First-principles data

As measured, unstrained In1 S1 (Pnnm) has a volume of 23.29 Å³/atom (diffraction). At the DFT-PBEsol level, In1 S1 [Pnnm] ((001) in-plane biaxial strain of +1.6%) (remark: doubtful: it relaxed to a cell whose proportions differ from the given one's by over 8%) shows an average volume per atom of 23.5 Å³/atom. According to MACE-MPA-0 (machine-learned potential), As1 Ca1 Sc1 [P4/nmm] has a lowest zone-center optical phonon frequency (negative if imaginary) of 92.49 cm-1. At the DFT-r2SCAN level, Al1 Ni2 Pd1 [P4/mmm] (at 5 GPa) shows a net magnetization of 0.21 μ_B/atom. At the HISS level, Ga5 Pd1 Sc1 [P4/mmm] shows a theoretical bandgap energy of 0.00 eV. According to DFT-HSE06, F2 Na1 O2 [C2/m] has a D(E) averaged from about 0.2 eV below to about 0.2 eV above EF of 0.299 states/eV per atom. According to DFT-r2SCAN, Mg1 O2 Zn1 [R-3m] (+3.6% shear, axes [0001] and [11-20]) has an average distance from each atom to its closest neighbor of 2.084 Å, a shortest bond length from Zn to its first coordination sphere of 2.096 Å and a maximum first-shell bond length around zinc of 2.187 Å. According to GFN1-xTB (tight binding), C7 Ge1 Si6 [I-4m2] (remark: without LO-TO splitting) has a highest optical phonon frequency at Γ of 768 cm-1. According to AFQMC, Al1 P1 Se3 [C2/m] has an E_coh per atom of 3.447 eV per atom. According to DFT-r2SCAN, Zr6Ag3AlIn2 [Cmmm] has a heat of formation of -0.24 eV per atom. At the MS-PBEl level, Ga1 Pt4 Si1 [P4/mmm] shows an average volume per atom of 15.6 Å³/atom. At the optB88-vdW level, Pb2 S1 Se2 Sn1 [P-3m1] (remark: doubtful) shows an electron effective mass of 0.13 m0. According to r²SCAN+D3(BJ), TaNSe [R-3m] has a theoretical smallest direct gap of 0.404 eV. According to rMS-RPBEl, Al1 Ni1 Ta4 [I422] (keeping the Zr4NiAl lattice) has a D(E) averaged from about 0.2 eV below to about 0.2 eV above EF of 0.999 states/eV per atom. At the r²SCAN+D3(BJ) level, Bi6S2Se2Te5 [C2/m] shows a lowest zone-center optical phonon frequency (negative if imaginary) of 35.02 cm-1. At the DFT-PBEsol level, Cs3RbN6Cl2 [P4] shows a heat of formation of -0.80 eV per atom. At the DFT-r2SCAN level, Mo1 Ni3 [Pmmm] shows an electron-phonon resistivity at 300 K of 15.7 μΩ-cm.